* CdSiN2 (Pna21, No. 33): r2SCAN (remark: without LO-TO splitting) highest zone-center phonon 968 cm⁻¹
* SiTe2 (P21/c): r2SCAN+rVV10 (remark: without LO-TO splitting) highest zone-center phonon 398 cm⁻¹
* LiAl(CN2)2 (Pbcn, No. 60): r2SCAN (remark: without LO-TO splitting) highest zone-center phonon 2315 cm⁻¹
* PbTiO3 (R-3c, No. 167): r2SCAN (remark: has imaginary modes; without LO-TO splitting) highest zone-center phonon 800 cm⁻¹; vs measured: PbTiO3 (tetragonal, P4mm): highest zone-centre phonon = 794 cm⁻¹ (single crystal, A1(LO3) mode, Raman)
* monoclinic CaGa2O4: r2SCAN (remark: without LO-TO splitting) highest zone-center phonon 770 cm⁻¹
* IrF3 (R-3c): r2SCAN (remark: without LO-TO splitting) highest zone-center phonon 585 cm⁻¹
* Sr8RhSi2O14 (C2): r2SCAN (remark: without LO-TO splitting) highest zone-center phonon 939 cm⁻¹
* Sc2GeSe4 (Fd-3m, No. 227): r2SCAN+rVV10 (remark: without LO-TO splitting) highest zone-center phonon 286 cm⁻¹
* Ti7NbN8 (Fm-3m, No. 225): r2SCAN (remark: without LO-TO splitting) highest zone-center phonon 619 cm⁻¹
* Rb2Pb(SeO4)2 (R-3m): r2SCAN (remark: has imaginary modes; without LO-TO splitting) highest zone-center phonon 904 cm⁻¹
* Ca2ZnBiAs (P21/m, No. 11): r2SCAN+rVV10 (remark: without LO-TO splitting) highest zone-center phonon 278 cm⁻¹
* MnIn2SnO6 (R3, No. 146): r2SCAN+U (remark: without LO-TO splitting) highest zone-center phonon 621 cm⁻¹
* NaSbF4 (P21/c, No. 14): r2SCAN+rVV10 (remark: without LO-TO splitting) highest zone-center phonon 573 cm⁻¹
* Y2RuO6 (P21/c, No. 14): r2SCAN (remark: without LO-TO splitting) highest zone-center phonon 709 cm⁻¹
* CoPt3O8 (R-3m, No. 166): r2SCAN+rVV10 (remark: without LO-TO splitting) highest zone-center phonon 620 cm⁻¹
* KCa(NH2)3 (P21/c, No. 14): r2SCAN (remark: without LO-TO splitting) highest zone-center phonon 3481 cm⁻¹
* KAlF4 (P4/mbm, No. 127): r2SCAN (remark: has imaginary modes; without LO-TO splitting) highest zone-center phonon 665 cm⁻¹
* Ba3Tm2O5Cl2 (I4/mmm): r2SCAN (remark: has imaginary modes; without LO-TO splitting) highest zone-center phonon 707 cm⁻¹
* weberite Ca2Sb2O7: r2SCAN (remark: without LO-TO splitting) highest zone-center phonon 841 cm⁻¹
* HIO3 (P212121, No. 19): r2SCAN+rVV10 (remark: without LO-TO splitting) highest zone-center phonon 3150 cm⁻¹
* Ca2Cu2ZrS5 (C2/m, No. 12): r2SCAN (remark: without LO-TO splitting) highest zone-center phonon 332 cm⁻¹
* BaSrZr2O6 (Cmmm, No. 65): r2SCAN (remark: has imaginary modes; without LO-TO splitting) highest zone-center phonon 775 cm⁻¹
* KLi6BiO6 (R-3m, No. 166): r2SCAN (remark: without LO-TO splitting) highest zone-center phonon 595 cm⁻¹
* heidornite (Na2Ca3B5O8(SO4)2(OH)2Cl): r2SCAN (remark: without LO-TO splitting) highest zone-center phonon 3638 cm⁻¹
* Cu2MnSnTe4 (I-42m): r2SCAN+rVV10 (remark: without LO-TO splitting) highest zone-center phonon 208 cm⁻¹
* RbLa9Ir4O24 (I4/m, No. 87): r2SCAN (remark: without LO-TO splitting) highest zone-center phonon 709 cm⁻¹
* Pb6SeS5 (C2/m, No. 12): r2SCAN+rVV10 (remark: without LO-TO splitting) highest zone-center phonon 226 cm⁻¹
* CdPt3O6 (Cmmm, No. 65): r2SCAN (remark: without LO-TO splitting) highest zone-center phonon 690 cm⁻¹
* RhF4 (P21/c, No. 14): r2SCAN+rVV10 (remark: without LO-TO splitting) highest zone-center phonon 687 cm⁻¹
* SnGe2Te3 (Immm, No. 71): r2SCAN+rVV10 (remark: has imaginary modes; without LO-TO splitting) highest zone-center phonon 134 cm⁻¹
* o-LuFeO3: r2SCAN+U (remark: without LO-TO splitting) highest zone-center phonon 650 cm⁻¹; vs measured: highest zone-centre phonon = 654 cm⁻¹ (Raman scattering)
* BaB2S4 (P21/c, No. 14): r2SCAN (remark: without LO-TO splitting) highest zone-center phonon 765 cm⁻¹